First-principles data

* MgCdCl4, sheet: DFT (PBE) lowest optical phonon at the zone centre (negative if imaginary) 68.83 cm⁻¹
* IrS₂ in P6₃/mmc: r2SCAN meta-GGA theoretical band gap 0.0 eV; vs experiment: IrS2 (orthorhombic, Pnma): optical gap 0.9 eV (polycrystal, p-type)
* HfTiO₄ in Pc: r2SCAN meta-GGA (remark: doubtful) hole mass (harmonic mean over directions) 2.866 m_e
* W₂MoO₉ in P3̄m1, +1.5% uniaxial strain along [0001]: r2SCAN meta-GGA mean transverse strain -0.547 %
* Si₂C₃ in R3m, at 12 GPa: DFT (PBE) density of states within about 0.2 eV of the Fermi level 0.055 states/eV per atom
* CdZnS2 in P3m1: DFT (PBE) theoretical band gap 1.2 eV
* Hf₂Zr₃VN₆ in P3m1: SCAN volume 11 Å³/atom
* AgSbS2 in R3m: PET-OMat-S (machine-learned potential) elastic constant C44 4.08 GPa, Poisson's ratio (Hill average) 0.413, longitudinal speed of sound in a polycrystal 3.664 km/s, transverse speed of sound in a polycrystal 1.407 km/s, elastic Debye temperature 164.3 K
* chalcopyrite BeSiN₂ in I4̄2d, -1.2% uniaxial strain along [001]: PET-OMat-S+D3(BJ) (machine-learned potential) volume 8 Å³/atom; vs experiment: unstrained BeSiN2 (Pna21): volume 8.36 Å³/atom (diffraction)
* KAlO2 in Fd-3m: DFT-LDA mean electronic relative permittivity 2.672
* Hg₂SSe in R3̄m: HSE06 hybrid DFT theoretical band gap 0.0 eV
* LiNa2CuSe2 in P-6m2: DFT (PBEsol) lattice constant a 4.150 Å, lattice constant c 7.913 Å, density 3.860 g/cm³, mean distance to the nearest neighbour 2.629 Å
* MgTiO₃ in R3̄, on the lattice of MgSiO3: MACE-MPA-0 (machine-learned potential) bulk modulus 302 GPa; vs experiment: MgTiO3 (R-3): bulk modulus 161 GPa (single crystal, high-pressure single-crystal X-ray diffraction)
* Au₂CuSn₃ in P6₃/mmc, -2.25% biaxial strain in the (0001) plane: PET-MAD-S 1.6 (machine-learned potential) volume 21 Å³/atom
* MoSi2-type FeAl₂ in I4/mmm: DFT (PBEsol) lowest optical phonon at the zone centre (negative if imaginary) 266.1 cm⁻¹
* TaWS₄ in Cm, +3.6% uniaxial strain along [100], other dimensions held: r2SCAN meta-GGA theoretical band gap 0.0 eV
* TiTaO4 in P-4m2: DFT (PBE) density of states within about 0.2 eV of the Fermi level 0.714 states/eV per atom, spin polarisation near the Fermi level 82.82 %, largest spin moment on one atom 0.694 μB
* HfSi₇C₈ in P3m1: DFT (PBEsol) density 4.437 g/cm³, mean distance to the nearest neighbour 1.910 Å, lattice constant a 3.129 Å, lattice constant c 20.79 Å, mean distance from the Hf site to its 4 nearest neighbours 2.103 Å
* fcc Co: RPBE volume 11 Å³/atom; vs experiment: volume 11.13 Å³/atom (diffraction)
* SrAl₂Si₂ in P3̄m1, +1% uniaxial strain along [0001]: PW91 theoretical band gap 0.0 eV
* KLiCrCl₆ in F4̄3m: DFT (PBEsol) energy of formation -1.3 eV/atom
* Zn₂In₂O₅ in P6₃/mmc, +2% biaxial strain in the (0001) plane: DFT (PBEsol) energy relative to the unstrained cell 8.630 meV/atom, mean in-plane stress, positive in tension 5.352 GPa
* FeNiV2O8 in C2/m: r2SCAN meta-GGA largest spin moment on one atom 3.990 μB
* CdHg₂Te₃ in Imm2, -3% biaxial strain in the (010) plane: PET-OMat-S (machine-learned potential) energy relative to the unstrained cell 12.24 meV/atom, mean in-plane stress, positive in tension -1.802 GPa
* zincblende CdTe, +2.4% uniaxial strain along [001]: PBE+D3(BJ) theoretical smallest direct gap 0.722 eV; vs experiment: unstrained CdTe (zinc blende, F-43m): band gap 1.5 eV
* In₂SeS in P6̄m2, -1.6% biaxial strain in the (0001) plane: SevenNet-l3i5+D3(BJ) (machine-learned potential) volume 28 Å³/atom
* Nb₂W₃C₂N₃ in P6̄m2: DFT (PBE) density of states within about 0.2 eV of the Fermi level 0.270 states/eV per atom
* Pb₂BiTaO₆ in I4/m: LAK (remark: doubtful: it includes the strain energy of another functional's geometry) energy of formation -2.0 eV/atom
* rocksalt CaS in Fm3̄m: revPBE volume 24 Å³/atom; vs experiment: volume 23.03 Å³/atom (diffraction)
* Co3Pd in C2/m, +1.5% biaxial strain in the (001) plane: DFT (PBEsol) density of states within about 0.2 eV of the Fermi level 1.009 states/eV per atom, spin polarisation near the Fermi level -71.89 %, largest spin moment on one atom 1.747 μB
* WSeS in Cm, -2% biaxial strain in the (001) plane: PBE+D3(BJ) volume 18 Å³/atom
* La2LuAlO6 in C2/m, +1.6% uniaxial strain along [001], other dimensions held: r2SCAN meta-GGA hole mass (harmonic mean over directions) 1.358 m_e, energy relative to the unstrained cell 3.140 meV/atom, uniaxial stress, positive in tension 5.345 GPa